Calculated properties

[DFT-PBEsol] cubic perovskite barium titanate: volume = 12.5 Å³ per atom; vs experiment: volume = 12.86 Å³/atom (diffraction)
[DFT-PBE] Mg2CuO3 (space group Immm): lattice constant a = 3.018 Å, lattice constant b = 4.243 Å, lattice constant c = 9.028 Å, density = 4.601 g/cm³, mean distance to the nearest neighbour = 2.118 Å, shortest distance from Mg to its first shell of neighbours = 2.116 Å